DFT results

InVTiC (P6₃mc) | PBEsol+SOC | density of states within about 0.2 eV of the Fermi level: 0.608 states/eV per atom
C₃₂H₂₆N₂O₄ (P1̄) | SevenNet-0+D3(BJ) (machine-learned potential) (remark: doubtful: it relaxed to a cell whose proportions differ from the given one's by over 8%) | volume: 8.4 Å³/atom; vs lab value: volume 8.84 Å³/atom (150 K, diffraction)
ScMn2B6 (Immm), no spin | LAK | calculated band gap: 0.00 eV
AuAgCs₂Te₂ (P6̄m2) | WC | lowest optical phonon at the zone centre (negative if imaginary): 34.06 cm⁻¹
Al₂Mo (P6₄22) | hybrid DFT (HSE06) | lowest optical phonon at the zone centre (negative if imaginary): -159.7 cm⁻¹
rutile SnO2 (P42/mnm), +3% biaxial strain in the (100) plane, other dimensions held | DFT (r2SCAN) | mean in-plane stress, positive in tension: 13.00 GPa
In₄Rh₆TiHf (Amm2), -1% biaxial strain parallel to (001) | DFT (PBEsol) | density of states within about 0.4 eV of the Fermi level: 0.492 states/eV per atom | energy relative to the unstrained cell: 2.608 meV/atom | mean in-plane stress, positive in tension: -2.525 GPa
Ge₂H₁₂B₂N₂ (P2₁/c), external pressure of 2 GPa | MS-PBEl | hole mass (harmonic mean over directions): 1.361 m_e